First-principles data

AlBN$_{2}$ (P3m1), (0001) in-plane biaxial strain of +4.5%, no out-of-plane cell relaxation by GW (G0W0@LDA) → calculated bandgap 5.70 eV
Mo2Pt3 (P-3m1) by vdW-DF-C09 → electronic DOS in a window of about ±0.2 eV centered on the Fermi energy 1.260 states/eV per atom
Mg$_{3}$Ni$_{3}$MnO$_{8}$ (R$\bar{3}$m) by PBE+U → ΔH$_{f}$ -2.13 eV atom⁻¹
beta-HfNCl, (0001) in-plane biaxial strain of +1.5%, no out-of-plane cell relaxation by r2SCANh → calculated smallest direct gap 3.493 eV; vs lab value: unstrained HfNCl (R-3m): smallest direct gap 4.0 eV (powder, optical spectroscopy)
YF$_{3}$ (Pnma), (001)-plane biaxial strain: +4.5% by DFT (PBE) → energy relative to the unstrained structure 17.84 meV atom⁻¹, average in-plane normal stress (+ tensile, − compressive) 4.878 GPa
Co$_{2}$NiAg (Pmm2) by EAM (force field) → cell volume per atom 12.8 Å^3/atom
W3MoO12 (P4), -1% uniaxial strain along [001] by DFT (PBEsol) → calculated smallest direct gap 0.684 eV
Sn5C3 (P-43m) by DFT (PBEsol) → B$_{0}$ 90 GPa
NaBiTe$_{2}$ (R3m), using the CuBiTe$_{2}$ cell parameters by DFT (PBE) → calculated bandgap 0.43 eV
B2 RbBr, uniaxial strain ε = +0.75% along [110] by DFT (PBEsol) → energy relative to the unstrained structure 0.081 meV atom⁻¹, applied uniaxial stress (σ > 0 for tension) 0.161 GPa
MgZnCl$_{4}$, ultrathin sheet by DFT (PBEsol) → lattice parameter a 3.568 Å, b-axis length 12.35 Å, mean nearest-neighbour distance 2.460 Å, vertical distance between the top and bottom atoms 2.767 Å
AgCrSSe (R3m) by LDA+U → max. atomic spin moment m$_{s}$ 3.227 Bohr magnetons
rhombohedral Sb$_{2}$Se$_{3}$ by DFT-LDA → Voigt–Reuss–Hill shear modulus 32.36 GPa, VRH Young's modulus 81.34 GPa, single-crystal elastic constant C11 105.7 GPa, single-crystal elastic constant C12 30.19 GPa, single-crystal elastic constant C13 40.17 GPa, single-crystal elastic constant C33 73.19 GPa
Ga$_{2}$NP (P3m1), (0001)-plane biaxial strain: -4.5% by PET-OMat-S (machine-learned potential) → cell volume per atom 15.1 Å^3/atom
As$_{2}$Te$_{3}$, ultrathin sheet by DFT (PBE) → electron affinity 4.22 eV
Al$_{2}$TaNbO$_{8}$ (Cm), (010)-plane biaxial strain: -2% by DFT (PBE) → effective mass of electrons 1.40 mₑ